DFT results

According to DFT-PBEsol, V2C (space group Pnma) has a volume of 11 Å³/atom. Experimentally, V2C (Pbcn) has a volume of 10.99 Å³/atom (diffraction).
According to PBEsol+DMFT, monoclinic MoVPtS$_6$ (space group #8) (cell parameters taken from PtVMoSe$_6$) has a largest lasting moment of a d shell in the paramagnet of 0.363 μB, a largest instantaneous moment of a d shell of 1.816 μB and a mass enhancement of the quasiparticles of 1.220.
According to SevenNet-l3i5 (machine-learned potential), cubic Zn$_3$CoBa (space group #221) has a formation energy of -0.1 eV/atom.
According to DFT-r2SCAN, rhombohedral In$_3$BNAs$_3$ (space group #160) has a density of states within about 0.2 eV of the Fermi level of 0.163 states/eV per atom.